DFT results

TASK gives NaAsSe$_{2}$ (R3m, rhombohedral) a reciprocal of the direction-averaged inverse hole effective mass of 0.702 m_e.
DFT-PBEsol gives Ga2AlSb3 (Pmm2) a cell volume per atom of 28.7 Å^3/atom.
DFT-PBEsol gives GaK$_{4}$B$_{3}$C$_{4}$ (Imm2, orthorhombic) an electronic density of states near the Fermi level (within about 0.4 eV) of 0.157 states/eV per atom, a maximum phonon frequency at Γ (simulation cell) of 1144 cm⁻¹ and an excess enthalpy over a mechanical mixture of P63/mmc KBC and P63/mmc KGaC of 125.3 meV/atom.
DFT-r2SCAN predicts that Ga$_{5}$N$_{2}$As$_{2}$Sb (R3m, rhombohedral) ((0001) biaxial strain, ε$_{∥}$ = +2%, ε$_{⊥}$ = 0) has an elastic strain energy of 8.571 meV/atom and an average in-plane normal stress (+ tensile, − compressive) of 3.460 GPa.
DFT (LDA) gives LuKFr$_{2}$I$_{6}$ (Fm$\bar{3}$m, cubic) (remark: doubtful) an effective mass of electrons of 0.76 m_e.
DFT-PBEsol gives Sn$_{3}$MoS$_{6}$Se$_{2}$ (C2/m, monoclinic) a lowest optical phonon frequency at Γ (imaginary shown as negative) of -70.28 cm⁻¹.
AM05 predicts that Ca2TiO4 (Pbam) has a theoretical VBM–CBM gap of 2.67 eV.
PET-OMAD-S (machine-learned potential) predicts that Hg$_{6}$SSe$_{2}$Te$_{3}$ (P3m1, trigonal) has a VRH shear modulus G of 12.34 GPa, a Hill Young's modulus E$_{H}$ of 33.92 GPa, an elastic stiffness constant C$_{11}$ of 61.58 GPa, an elastic stiffness constant C$_{12}$ of 39.69 GPa, an elastic stiffness constant C$_{13}$ of 31.53 GPa and an elastic stiffness constant C$_{33}$ of 75.35 GPa.
DFT-PBEsol predicts that SrBaKRbBr$_{6}$ (R3, rhombohedral) (in the RbKBaSrI$_{6}$ lattice) has an average ε$_{∞}$ of 2.479, a polarization-averaged long-wavelength refractive index of 1.574 and a birefringence (n$_{e}$ − n$_{o}$) of -0.001.
EAM (force field) predicts that dhcp palladium has a cell volume per atom of 14.7 Å^3/atom. In the lab, Pd (Fm-3m) shows a volume of 14.75 Å³/atom (diffraction).
DFT-PBEsol gives AlCuBe$_{2}$S$_{4}$ (I$\bar{4}$2m, tetragonal) (remark: without LO-TO splitting) a highest Γ-point phonon frequency of 569 cm⁻¹.
MACE-MPA-0 (machine-learned potential) predicts that CuNiTiSi$_{2}$ (I$\bar{4}$m2, tetragonal) (remark: without LO-TO splitting) has a highest Γ-point phonon frequency of 497 cm⁻¹.
TM gives Al$_{2}$In$_{4}$AsSb$_{5}$ (P3m1, trigonal) ((0001) in-plane biaxial strain of +2%) an elastic strain energy of 7.882 meV/atom and an average in-plane normal stress (+ tensile, − compressive) of 1.906 GPa.
DFT-PBEsol gives BiFe$_{2}$SbO$_{8}$ (Immm, orthorhombic) a lowest optical phonon frequency at Γ (imaginary shown as negative) of 30.27 cm⁻¹.
vdW-DF3-opt1 gives Rb2ScGaBr6 (R-3) (remark: doubtful) a reciprocal of the direction-averaged inverse hole effective mass of 0.819 m_e.
PET-MAD-S 1.6 (machine-learned potential) predicts that Na$_{2}$Rb$_{4}$PAs (P$\bar{6}$m2, hexagonal) has a VRH shear modulus G of 9.91 GPa, a Hill Young's modulus E$_{H}$ of 24.33 GPa, an elastic stiffness constant C$_{11}$ of 31.84 GPa, an elastic stiffness constant C$_{12}$ of 10.29 GPa, an elastic stiffness constant C$_{13}$ of 8.73 GPa and an elastic stiffness constant C$_{33}$ of 19.04 GPa.
AM05 gives Bi$_{3}$Mg$_{4}$K (P4/mmm, tetragonal) a reciprocal of the direction-averaged inverse hole effective mass of 0.301 m_e, a VRH shear modulus G of 8.70 GPa, a Hill Young's modulus E$_{H}$ of 23.18 GPa, an elastic stiffness constant C$_{11}$ of 55.86 GPa and an elastic stiffness constant C$_{12}$ of 11.47 GPa.
DFT (LDA) predicts that BaSeBr (Immm) (-3% uniaxial strain along [010]) has a cell volume per atom of 33.6 Å^3/atom.
GAM gives PtMgO$_{3}$ (Cmcm, orthorhombic) a cell volume per atom of 10.7 Å^3/atom.
WC predicts that zinc blende magnesium selenide (F$\bar{4}$3m, cubic) ((110) in-plane biaxial strain of -0.75%) has a cell volume per atom of 26.0 Å^3/atom.
rev-vdW-DF2 gives Zr3C2 (P-3m1) a cell volume per atom of 15.5 Å^3/atom.
r2SCAN+D3(BJ) predicts that 3R-NbSe2 (R3m) (-1% uniaxial strain along [11-20]) has a length of lattice vector a of 3.458 angstrom, a c-axis length of 19.18 angstrom, a ρ$_{calc}$ of 6.333 g cm⁻³, a mean nearest-neighbor separation of 2.592 angstrom, a smallest first-neighbour distance of selenium of 2.590 angstrom and a longest Se bond length in the first coordination shell of 2.603 angstrom. In experiments on unstrained NbSe2 (3R, R3m), a = 3.459 Å. In experiments on unstrained NbSe2 (hexagonal, P63/mmc), the density is 6.3 g/cm³ (298 K).
PBEsol+SOC gives Li2Cu3Ni3 (Fmmm) (remark: doubtful: it includes the strain energy of another functional's geometry) an excess enthalpy over a mechanical mixture of Pm$\bar{3}$m LiCu$_{3}$ and Pm$\bar{3}$m LiNi$_{3}$ of 3.973 meV/atom.
DFT-r2SCAN predicts that ordered Sn$_{0.5}$Si$_{0.5}$O$_{2}$ (I$\bar{4}$, tetragonal) ((001) in-plane biaxial strain of +4.5%) has a lowest optical phonon frequency at Γ (imaginary shown as negative) of 117.5 cm⁻¹.